First-principles data

| Compound | Symmetry | System | Functional | Remark | Volume per atom [Å³/atom] | experiment |
|---|---|---|---|---|---|---|
| D022 NbAl3 | - | - | DFT (PBE) | - | 16.0 | - |
| SnSi3CGe3 | Pmm2 | - | r2SCAN meta-GGA | - | 19.4 | - |
| silver copper oxide (AgCu7O4) | P2/m | - | PET-OMAD-S (machine-learned potential) | - | 13.0 | - |
| BaPbF4 | R-3m | - | DFT-LDA | - | 17.5 | - |
| sodium silver chloride (NaAgCl2) | P4/mmm | - | DFT (PBEsol) | - | 20.8 | - |
| GeO2 | P4_12_12 | pressure: 6 GPa | PET-OMAD-S (machine-learned potential) | - | 11.9 | GeO2 (P42/mnm) at ambient pressure: volume 9.26 Å³/atom (diffraction) |
| Fe3CoS2Se2 | Pm | -1% uniaxial strain along [100] | DFT (PBEsol) | - | 13.0 | - |
| cadmium cobalt oxide (CdCoO3) | P4/mmm | initial space group P4/mbm | DFT (PBEsol) | - | 10.2 | - |
| tin tungsten oxide (SnWO5) | Pm | pressure: 4 GPa | DFT (PBE) | - | 13.4 | - |
| Co-Ni-Cu compound CoNiCu2 | P3m1 | under biaxial strain of -1.6% in the (0001) plane | DFT (PBEsol) | - | 10.7 | - |
| HfSn3Se8 | Cmmm | at 1 GPa | DFT (PBEsol) | - | 24.8 | - |
| magnesium lanthanum niobium oxide (Mg2LaNbO6) | C2/m | - | AM05 | - | 13.6 | - |
| Be3ZnS2Se2 | I4/mmm | - | PET-OMAD-S (machine-learned potential) | - | 14.5 | - |
| strontium titanium oxide (SrTiO3) | P4mm | pressure: 20 GPa | rigid-ion Morse (force field) | - | 11.0 | SrTiO3 (Pm-3m) at ambient pressure: volume 11.91 Å³/atom (diffraction) |
| cadmium zinc oxide (CdZn3O4) | Cm | pressure: 4 GPa | DFT (PBE) | - | 13.1 | - |
| CrTi2VC4 | C2/m | - | MACE-MPA-0 (machine-learned potential) | - | 9.2 | - |
| double perovskite Ba2ZnMoO6 | - | - | PET-MAD-S 1.6+D3(BJ) (machine-learned potential) | - | 13.2 | - |
| AgCoO2 | R-3m | -0.75% uniaxial strain along [0001] | CHGNet 0.3.0+D3(BJ) (machine-learned potential) | - | 11.0 | - |
| Ga5AlN3Sb3 | Pm | under biaxial strain of +2% in the (010) plane | MACE-MPA-0 (machine-learned potential) | - | 23.5 | - |
| PbSi4C4Sn | Imm2 | - | MACE-MPA-0 (machine-learned potential) | - | 14.1 | - |
| Ca2SeTe | P-6m2 | - | optB88-vdW | - | 29.3 | - |
| indium gallium aluminum nitride (In2Ga3AlN6) | P3m1 | - | DFT (PBE) | - | 13.0 | - |
| ZrSe2 | P-3m1 | - | GFN1-xTB (tight binding) | doubtful: it relaxed to a cell whose proportions differ from the given one's by over 8% | 24.4 | - |
| Sb | I4_1/amd | - | PET-OMat-S (machine-learned potential) | - | 29.5 | Sb (R-3m): volume 30.21 Å³/atom (299 K, diffraction) |
| dysprosium manganese germanide (Dy6Mn23Ge) | Fm-3m | - | DFT (PBE) | - | 15.5 | - |
| ZnSbS | Pnma | - | PET-OMat-S (machine-learned potential) | - | 26.2 | - |
| 2H delafossite CuGaO2 | - | under biaxial strain of +0.8% in the (0001) plane | DFT (PBE) | - | 11.6 | unstrained CuGaO2 (R-3m): volume 11.32 Å³/atom (diffraction) |
| scandium indium niobium oxide (ScInNb2O8) | P2 | - | DFT (PBEsol) | - | 11.8 | - |
| NaBaHfBiO6 | F-43m | uniaxial [110] strain of -0.75% | DFT (PBE) | - | 14.6 | - |
| Ga5AlP6 | Cm | - | PET-OMAD-S (machine-learned potential) | - | 20.2 | - |
| CrW3C2N2 | Fmm2 | - | SevenNet-0 (machine-learned potential) | - | 10.1 | - |
| Y4MnCuTi2O12 | P-1 | - | DFT (PBE) | - | 11.7 | - |